At the optB88-vdW level, CrBaSb₂ [I4/mmm, #139] (at 4 GPa) shows a magnetization M of 0.0 Bohr magnetons per atom. According to DFT (PBE), Ni₂Pd₃Co [Amm2, #38] (+3% biaxial strain in the (001) plane) has a magnetization M of 0.7 Bohr magnetons per atom. At the DFT-LDA level, Ni₂CoMn [Pmmm, #47] (remark: not the ground state) shows a magnetization M of 0.9 Bohr magnetons per atom. According to TPSS, NiPtCoMn [Pmm2, #25] (+1% biaxial strain in the (100) plane) has a magnetization M of 1.5 Bohr magnetons per atom. According to HSE03, rhombohedral iron(III) fluoride [R3̄c, #167] (+3% biaxial strain in the (0001) plane, other dimensions held) has a magnetization M of 0.0 Bohr magnetons per atom. At the r2SCAN meta-GGA level, Mn₃LiKO₆ [C2, #5] (remark: doubtful: the run may have ended in a false, metastable or unconverged electronic or spin state) shows a magnetization M of 0.5 Bohr magnetons per atom. At the r2SCAN meta-GGA level, MnCuO₂ [P1̄, #2] (at 1.5 GPa) shows a magnetization M of 0.0 Bohr magnetons per atom. Experiment gives Co2MnGa (Fm-3m) a saturation moment per atom of 1.012 μB (L21 full Heusler (Cu2MnAl type), magnetometry). According to DFT-LDA, Heusler Co2MnGa [Fm-3m] has a magnetization M of 1.0 Bohr magnetons per atom.